Simulation summary

Formula; Symmetry; System; lab value; Theory; Remark; Result
BGaS2; P-6m2; -; -; DFT-LDA; -; effective mass of electrons 0.46 m_e
Cs2NaAlCl6; Fm-3m; -; -; DFT (PBEsol); -; "arithmetic mean of the Voigt and Reuss shear moduli 13.93 GPa; aggregate Young's modulus Y (VRH) 34.98 GPa; elastic tensor component C11 44.13 GPa; elastic tensor component C12 13.70 GPa; elastic tensor component C44 13.14 GPa"
LaN2Y; P4/mmm; -; -; HSEsol; -; calculated Eg^dir 0.311 eV
InGa2P3; P3m1; +0.5% biaxial strain in the (0001) plane; -; DFT (PBEsol); -; "unit-cell parameter a 3.965 Å; cell length c 9.685 Å; D_calc 4.373 g/cc; mean NN distance 2.383 Å; shortest bond length from Ga to its first coordination sphere 2.345 Å; maximum distance from Ga to its first-shell neighbors 2.406 Å"
HfSSe; P-3m1; (0001) plane strained biaxially by -4.5%; -; PBE+D3(BJ); -; calculated band gap 0.00 eV
Sb2SeTe2; -; sheet, +0.75% biaxial strain in its plane; -; DFT-LDA; -; effective mass of electrons 0.10 m_e
TaNbCN; P4/mmm; -1.2% biaxial strain in the (100) plane; -; r2SCAN meta-GGA; -; average volume per atom 10.8 Å³/atom
O2Ti; P3221; -; O2Ti (P42/mnm): volume = 10.41 Å³/atom (diffraction); DFT-LDA; -; average volume per atom 15.2 Å³/atom
BrH3O; -; atomically thin sheet; -; DFT (PBE); doubtful; separation of the outermost nuclei along the surface normal 3.131 Å
La3O6Sc; R-3; -; -; DFT (PBE); -; average volume per atom 16.7 Å³/atom
B2CGeMg; Pmn21; -; -; PET-OMat-S (machine-learned potential); -; E_f 0.31 eV/atom
Al2GaInN4; P-42m; +0.8% strain applied along the [001] axis; -; DFT (PBEsol); doubtful; orientationally averaged effective hole mass (harmonic average) 0.480 m_e
VTiSi2; Pmmm; on the lattice of HfTiSi2; -; SCAN; -; "average DOS within approximately ±0.2 eV of the Fermi level 0.795 states/eV per atom; Fermi-surface average of vF 3.368 10⁵ m/s"
Ge5Si; Imm2; ε_biax = +1.5% in the (001) plane, all other strains zero; -; DFT (PBEsol); -; "strain energy 5.124 meV/atom; average of the two in-plane principal stresses (tension taken as positive) 2.372 GPa"
BaBi2Mn2; I4/mmm; (100) plane strained biaxially by +1.2%; unstrained BaBi2Mn2 (ThCr2Si2-type, I4/mmm): ordered moment = 3.83 μB (single crystal, for Mn, 4 K, single-crystal neutron diffraction); DFT (PBE); -; highest spin magnetic moment among all atomic sites 3.762 Bohr magnetons
GeO4Zr; Cmmm; -1% strain applied along the [010] axis; -; DFT (PBEsol); -; static relative permittivity 23.5